In experiments on unstrained Cu2PbGeS4 (P31), the smallest direct gap is 1.78 eV (powder, diffuse reflectance). HSE06 predicts that Cu2PbGeS4 [I-4] ((001) in-plane biaxial strain of -1.2%) has a calculated E_g^dir of 2.076 eV.
As measured, LuTaO4 (P2/c) at ambient pressure has a volume of 11.92 Å³/atom (diffraction). PBE gives LuTaO4 (lutetium tantalate) [P-4m2] (under 20 GPa pressure) a volume per atom of 10.5 Å^3/atom.
PBEsol predicts that Li2BiNbO6 [Fm-3m] has a volume per atom of 12.9 Å^3/atom.
Measurements on AlP (zinc blende, F-43m) find a formation enthalpy of -167 kJ/mol (298 K). MACE-MPA-0 (machine-learned potential) predicts that AlP [P-6m2] has a ΔE_f of -0.16 eV atom⁻¹.
r²SCANh predicts that La2ScYO6 [P21/c] has a calculated band gap of 5.81 eV.
HSE06 gives elpasolite cesium sodium yttrium chloride a calculated E_g^dir of 6.602 eV.
GW (G0W0@PBE) gives Na2LiF3 [P-3m1] (+2% biaxial strain in the (0001) plane, other dimensions held) a calculated E_g^dir of 10.55 eV.
r2SCAN gives Li14Fe2O9 [P1] a net magnetization of 0.32 μB per atom.
PBE0@PBE predicts that MgZn3SSe3 [Pm] has a calculated band gap of 3.36 eV.
PET-OMAD-S (machine-learned potential) gives ordered Sn0.5Ge0.5O2 [Pmn21] ([001], [100] shear strain component = +2.25%) an E_strained − E_unstrained of 1.658 meV/atom and a shear stress of 2.189 GPa.
PBE predicts that BaCaSn2O6 [P4mm] (remark: doubtful) has an orientationally averaged effective hole mass (harmonic average) of 1.579 m_0.
PBEsol predicts that ordered Mg0.5Zn0.5O [P3m1] has a ΔE_f of -2.10 eV atom⁻¹.